Calculated properties

Ba$_2$NiWO$_6$ in Fm-3m
functional: r²SCAN+U
remark: without LO-TO splitting
highest optical phonon frequency at Γ: 814 cm⁻¹
experimental value: highest zone-centre phonon = 816 cm⁻¹ (powder, Raman)

ZrNi$_2$Al$_5$ in I4/mmm
functional: DFT-r2SCAN
ω$_p$: 4.2 eV
root-mean-square Fermi velocity: 0.58 ×10⁶ m/s
ħω_ln: 23 meV
root-mean-square phonon energy ħω_2 weighted by electron–phonon coupling: 28 meV
electron-phonon coupling constant λ times mean square phonon energy: 160 meV²
phonon energy at which the cumulative electron-phonon coupling λ(ω) reaches half its total: 22 meV

BaNiP2O7 in P-1
functional: r²SCAN+U
frequency of the highest phonon mode: 1253 cm⁻¹
zone-center wavenumber ν$_{LO}$ of the highest longitudinal mode: 1253 cm⁻¹
average phonon frequency: 472 cm⁻¹
Debye temperature from the mean phonon frequency: 906 K
maximum phonon gap: 131 cm⁻¹
energy of zero-point lattice vibrations: 87.9 meV per atom

Ba$_2$VN$_3$ in Cmce
functional: DFT-r2SCAN
frequency of the strongest IR mode: 678 cm⁻¹
integrated intensity of the strongest infrared absorption band: 2781 km/mol
sum of IR intensities: 8769 km/mol
maximum polar LO phonon wavenumber: 913 cm⁻¹